Crystal  Symmetry  lab value  Method  Result
PrOs2B2  Fddd, orthorhombic  -  PBEsol, quasi-harmonic to first order  mean linear thermal expansivity at 300 K calculated with the PBEsol functional 4.4 ×10⁻⁶ K⁻¹; PBEsol mean coefficient of linear thermal expansion (CLTE) between 300 and 1000 K 5.3 ×10⁻⁶ K⁻¹; PBEsol Grüneisen parameter γ at 300 K 1.17
Sc2ZrAlC2  P6_3/mmc, hexagonal  -  PBEsol  density 4.07 g cm⁻³; DOS at the Fermi level 0.54 per eV per atom
ReGa2Al  P4_2/mnm, tetragonal  -  r2SCAN  density 7.97 g cm⁻³; energy above the convex hull of competing phases 151 meV/atom; atomisation energy per atom 4.28 eV/atom; DOS at the Fermi level 0.56 per eV per atom
KAlF4  Cmcm  KAlF4 (P4/mbm): volume 13.06 Å³/atom (diffraction)  r2SCAN+rVV10  atomic volume 13.4 Å³ per atom
ZnGa2TiN4  Pc  -  DD-r2SCANH with spin-orbit coupling  calculated energy gap 4.62 eV
GeSbTe  P-3m1  -  r2SCAN+rVV10  atomic volume 29.1 Å³ per atom
K2CuAs  Cmcm  -  r2SCAN+rVV10  density 3.32 g cm⁻³; energy above the convex hull of competing phases -27 meV/atom; atomisation energy per atom 2.70 eV/atom
RbC2H  P4/nmm  -  r2SCAN+rVV10  density 2.17 g cm⁻³; energy above the convex hull of competing phases 427 meV/atom; atomisation energy per atom 4.37 eV/atom